First-principles data

HSE06 hybrid DFT gives Cu2ZnSiTeS3 [Cm, no. 8] a calculated direct gap Eg^dir of 1.90 eV and a calculated Eg^SOC of 1.84 eV. HSE06 hybrid DFT predicts that alpha-calcium pentafluoroaluminate has a calculated direct gap Eg^dir of 9.63 eV. HSE06 hybrid DFT gives BiBO3 [P21/c] a calculated direct gap Eg^dir of 4.43 eV and a calculated Eg^SOC of 3.95 eV. HSE06 hybrid DFT gives GeSi2O6 [C2, no. 5] a calculated direct gap Eg^dir of 6.98 eV. HSE06 hybrid DFT gives BiGeTe3 [R-3, no. 148] a calculated direct gap Eg^dir of 0.57 eV. HSE06 hybrid DFT gives Cs4Ca3H10 [I4/mmm, no. 139] a calculated direct gap Eg^dir of 4.10 eV and a calculated Eg^SOC of 4.10 eV. HSE06 hybrid DFT predicts that Cs8K8Pb15RhCl48 [P-1, no. 2] has a calculated direct gap Eg^dir of 2.25 eV. HSE06 hybrid DFT gives pyrochlore LHO a calculated direct gap Eg^dir of 5.98 eV. HSE06 hybrid DFT gives Ag2CdSiTe2Se2 [C2, no. 5] a calculated direct gap Eg^dir of 1.33 eV and a calculated Eg^SOC of 1.17 eV. HSE06 hybrid DFT predicts that palmierite-type Ba3Nb2O8 [R-3m] has a calculated direct gap Eg^dir of 6.22 eV and a calculated Eg^SOC of 6.14 eV. HSE06 hybrid DFT predicts that MgCd4S5 [P3m1] has a calculated direct gap Eg^dir of 2.33 eV and a calculated Eg^SOC of 2.31 eV. Experiment gives HfS3 (P21/m) an optical gap of 2.8 eV (ZrSe3 type, optical absorption) and a density of 5.7 g/cm³. Experiment gives HfS3 (monoclinic ZrSe3-type, P21/m) a smallest direct gap of 2.3 eV (nanostructure, UV-vis-NIR absorption). HSE06+D3 gives hafnium trisulphide [P21/m, no. 11] a calculated direct gap Eg^dir of 1.97 eV, a calculated Eg^SOC of 1.87 eV, a density of 5.83 g/cm³ and an energy above the convex hull of competing phases of -75 meV atom⁻¹.